Simulation summary

Experiment gives In0.6Al0.4P (alloy, P63mc) a band gap of 2.23 eV (nanostructure, 300 K, photoluminescence). At the HISS level, ordered In₀.₆Al₀.₄P (space group I4̄m2) (biaxial ε∥ = +1%, (001) plane) shows a calculated smallest direct gap of 2.364 eV.
At the r²SCAN level, ordered In₀.₇₅Ga₀.₂₅As₀.₂₅P₀.₂₅Sb₀.₅ (space group Cm) (ε_biax = -1.5% in the (001) plane, all other strains zero) shows a mean distance to the nearest neighbour of 2.540 Å, a shortest distance from In to its first shell of neighbours of 2.595 Å and a longest distance from In to its first shell of neighbours of 2.807 Å.
At the r²SCAN level, ZnHgSTe (space group Pmm2) shows an energy of formation of -0.46 eV/atom.
According to MS1, ordered Sn₀.₃₇₅Ge₀.₆₂₅ (space group P4̄3m) has a density of states within about 0.2 eV of the Fermi level of 0.066 states/eV per atom.
At the PBEsol level, RbGeSbI₆ (space group P312) shows an elastic constant C13 of 7.82 GPa, an elastic constant C33 of 6.62 GPa, an elastic constant C44 of 4.36 GPa, a Poisson's ratio (Hill average) of 0.333, a longitudinal speed of sound in a polycrystal of 1.762 km/s and a transverse speed of sound in a polycrystal of 0.881 km/s.
At the r²SCAN level, HfFeS₂ (space group P3̄1m) (remark: not the ground state) shows a density of states within about 0.4 eV of the Fermi level of 0.614 states/eV per atom, a spin polarisation near the Fermi level of -28.41 %, a highest zone-centre vibration of the computed cell of 380.2 cm⁻¹ and a largest spin moment on one atom of 3.012 μB.
According to r²SCAN, NaIrS2 (space group R-3m) (on the lattice of AgIrS2) has a mean distance to the nearest neighbour of 2.369 Å and a mean distance from the Na site to its 2 nearest neighbours of 2.425 Å.
According to PBEsol, Al2NP (space group P3m1) has a bulk modulus of 117 GPa.
At the r²SCANh level, La6IrO12 (space group R-3) (+2.4% uniaxial strain along [0001]) shows a volume of 16.1 Å³/atom.
According to PBEsol, ordered AlP₀.₂As₀.₈ (space group I4̄m2) (remark: doubtful) has a mean electron mass of 0.32 m_e.
According to PBE0, Bi₂O₂Se (space group I4/mmm) (+3% [001]/[110] shear strain) has a calculated band gap of 1.79 eV.
According to rev-vdW-DF2, NbWMo₂Si₈ (space group P4/mmm) has an energy of formation of -0.42 eV/atom.
At the PBEsol level, ZrTiSi (space group I4/mmm) (remark: without LO-TO splitting) shows a top optical phonon of 345 cm-1.
At the PBEsol level, B₄PAs₂Sb (space group R3m) (biaxial ε∥ = +1%, (112̄0) plane) shows a lowest optical phonon at the zone centre (negative if imaginary) of 89.60 cm⁻¹.
According to AM05, Zr3Nb3SiAs2 (space group P-62m) has a density of states within about 0.2 eV of the Fermi level of 1.230 states/eV per atom.
According to LDA, B2 CoAl (space group Pm-3m) has a density of states within about 0.2 eV of the Fermi level of 0.465 states/eV per atom and a mean Fermi velocity of 3.226 10⁵ m/s.
According to r²SCAN, ZrSnO₄ (space group P2₁/c) has a volume of 12.5 Å³/atom.
According to r²SCAN, K₂GeCl₆ (space group I4/m) (+4.5% [100]/[001] shear strain) has a static permittivity of 6.7.
At the r²SCAN level, Cs₂NaAlBr₅F (space group I4mm) shows a density of 4.067 g/cm³, a mean distance to the nearest neighbour of 2.591 Å, a lattice constant a of 7.840 Å, a lattice constant c of 9.754 Å, a mean distance from F to its nearest neighbour of 1.745 Å and a mean distance from Br to its nearest neighbour of 2.552 Å.
In the lab, La2Zr2O7 (pyrochlore, Fd-3m) shows a thermal conductivity of 1.6 W/(m K) (approximate). At the PET-MAD-S 1.6 (machine-learned potential) level, La₂Zr₂O₇ (space group C2/m) shows a mean lattice thermal conductivity at 300 K of 3.604 W/(m K) and a mean lattice thermal conductivity at 300 K with a single isotope of each element of 3.608 W/(m K).
According to r²SCAN, BaAl2Se4 (space group I4/m) (remark: without LO-TO splitting) has a top optical phonon of 438 cm-1.
According to OFR2, 3C-BaRuO₃ has a calculated band gap of 0.00 eV.
According to PBEsol, WRu4Al3 (space group I4/mmm) has a lowest optical phonon at the zone centre (negative if imaginary) of 131.9 cm⁻¹.
At the GFN1-xTB (tight binding) level, wurtzite GaN (space group P63mc) (+3% biaxial strain in the (10-10) plane, other dimensions held) shows a lowest optical phonon at the zone centre (negative if imaginary) of 98.46 cm⁻¹.